First-principles data

calcium tartrate (C2/c), O vacancy defect, site 8f at 0.1 0.46 0.8, in equilibrium with the phases into which the crystal would decompose | r²SCAN+rVV10 with HSE06 band edges | energy of formation for net charge +2 with the electron chemical potential at the VBM -1.85 eV | energy of formation for net charge 0 with the electron chemical potential at the VBM 0.38 eV
Mg2PN3 (Cmc21), Si on N's site, site 8b at 0.14 0.2 0.55 | r²SCAN with HSE06 band edges | free-to-bound emission linewidth at room temperature (hole capture in charge state -1) 0.57 eV
Cu2In2SiS6 (Cc), (20-1) surface, ending in half a plane of S over S, from the bulk band edges | hybrid DFT (HSE06) | conduction band minimum below the vacuum level 4.69 eV
ScAu3O6 (P-1), Sc-site Zr, in equilibrium with the phases into which the crystal would decompose | r²SCAN with HSE06 band edges (remark: further charges may be stable) | energy of formation for net charge +1 with the electron chemical potential at the VBM -0.53 eV
Al8Fe4Ho (I4/mmm), (110)-oriented surface, terminated by a half layer of Fe, with 2 Al beneath | DFT (r2SCAN) | out-of-plane displacement of outer iron atoms (positive away from the slab centre) -0.15 Å
dicobalt boride (I4/mcm), B–Co antisite pair, charge: 0 | DFT (r2SCAN) | ΔE for site exchange of a nearby atom pair 2.86 eV
rubidium hexafluorosilicate (Fm-3m), (110)-oriented surface, terminated by 2 F, with Rb2SiF2 beneath | DFT (r2SCAN) | position of filled surface states above the valence band edge 0.42 eV | energy of the lowest unoccupied surface state below the CBM 0.16 eV | direction-averaged surface stress (tensile positive) 0.1 N/m
MgMo3S4 (P-1), (001) surface, ending in MgS over S, from the bulk band edges | hybrid DFT (HSE06) | conduction band minimum below the vacuum level 3.73 eV
Y3Gd5O12 (I212121), (011)-oriented surface, O-terminated, with GdO beneath, from the bulk band edges | hybrid DFT (HSE06) | conduction band minimum below the vacuum level 0.49 eV
lead(II) oxide (Cmce) | r²SCAN+rVV10 | exfoliation energy normalised by in-plane area 22.7 meV/Å^2 | exfoliation energy E_exf 70 meV atom⁻¹ | ionisation energy I of the free-standing layer 5.09 eV
Cu8BaP4 (I4/m) | DFT (r2SCAN) | average volume per atom 15.2 Å3/atom [lab value: volume 15.49 Å³/atom (diffraction)]
Al2ZnGeN4 (I-42m), N vacancy defect | hybrid DFT (HSE06) | (+3/+2) CTL above the VBM 0.35 eV | (+3/+2) CTL below the CBM 3.88 eV | (+2/+1) CTL above the VBM 0.44 eV | (+2/+1) CTL below the CBM 3.79 eV | (+1/0) CTL above the VBM 3.47 eV | (+1/0) CTL below the CBM 0.76 eV